At the PBEsol level, GaAl4As4Sb [I-4m2] shows a volume of 24 Å³/atom.
According to PET-MAD-S 1.6+D3(BJ) (machine-learned potential), NaIF2 [P63/mmc] has a volume of 20 Å³/atom.
At the r²SCAN level, HgGaAlS3Se [P1] (-3% biaxial strain in the (010) plane) shows a volume of 23 Å³/atom.
According to HSE12s, SrZn2GaSi [I4mm] (+2.4% uniaxial strain along [100]) has a volume of 20 Å³/atom.
According to HSEsol, Mg4ZnS3Se2 [R3m, no. 160] has a volume of 23 Å³/atom.
According to PBEsol, β-diniobium nitride has a volume of 13 Å³/atom.
According to PET-OMAD-S (machine-learned potential), PdAl2Se4 [P-42m, no. 111] has a volume of 23 Å³/atom.
When YZn5 (P6/mmm) is measured, the volume is 17.00 Å³/atom (diffraction). At the r2SCAN+SOC level, YZn5 [P6/mmm] shows a volume of 17 Å³/atom.
At the SOGGA level, Al3P2Sb [I-4m2, no. 119] shows a volume of 23 Å³/atom.
At the PBEsol level, MgZnO2 [P3m1, no. 156] shows a volume of 12 Å³/atom.
Measurements on unstrained AuSn (P63/mmc) find a volume of 22.35 Å³/atom (diffraction). According to MS2, delta-AuSn [P63/mmc] (-1% uniaxial strain along [0001]) has a volume of 22 Å³/atom.
At the HISS+SOC level, MgHg3S2Te2 [Pm, no. 6] shows a volume of 29 Å³/atom.